DFT results

FeBe5 (space group F-43m), (211) surface; DFT-r2SCAN; surface formation energy 2.21 J/m²
Ag₂HgSiSe₃S (space group Pmn2₁); r2SCAN+rVV10; magnetic moment 0.00 Bohr magnetons per atom
Sr₃Ge₄O₁₂ (space group Im3̄m); DFT-r2SCAN; ΔEf -2.04 eV atom⁻¹
Ti₂VO₄ (space group Cmmm); r2SCAN+U, at 300 K with vibrations; mean atomic volume at room temperature including lattice vibrations from r2SCAN with a Hubbard U correction 10.81 Å³/atom
cadmium metatantalate (space group Pbcn); DFT-HSE06; magnetic moment 0.00 Bohr magnetons per atom
GeV₃O₉ (space group C2/c); r2SCANh; ΔEf -2.33 eV atom⁻¹
BaAg3Cd2 (space group P6/mmm), (11-21) surface; DFT-r2SCAN; surface formation energy 0.66 J/m²
CdAlSbS (space group R3m); DFT-r2SCAN; rigidity modulus 25 GPa; modulus of elasticity in tension 65 GPa
AgZn₂AlSe₄ (space group I4̄), temperature: 300; Boltzmann equation in r2SCAN+rVV10; average lattice thermal conductivity at room temperature from the Boltzmann transport equation with r2SCAN 2.68 W/m-K; κ_lat along the lowest-conductivity axis (T = 300 K, BTE, r²SCAN) 2.45 W/m-K; max-to-min anisotropy ratio of the phonon thermal conductivity at room temperature from r²SCAN BTE calculations 1.14; mean fractional phonon linewidth ⟨Γ/ω⟩ at room temperature from vdW-corrected r²SCAN 1.9 %
Li₂ZnSi (space group P6₃/mmc); G0W0@r2SCAN; G0W0 electron lifetime at 2 eV 10.0 fs; G0W0 electron inelastic mean free path at 2 eV 7.3 nm; G0W0 electron inelastic mean free path at 5 eV 2.4 nm; quasihole lifetime at 2 eV from one-shot GW 6.9 fs; inelastic scattering length of holes at 2 eV in the G0W0 approximation 4.9 nm
LiTa₃O₈ (space group P2₁/c); DFT-r2SCAN; average volume per atom 11.4 Å³/atom [observed: LiTa3O8 (C2/c): volume = 11.41 Å³/atom (diffraction)]
TiV₂O₄ (space group Fd3̄m); r2SCAN+U; crystal density 4.59 g/cc; E_compound − E_competing phases -3 meV per atom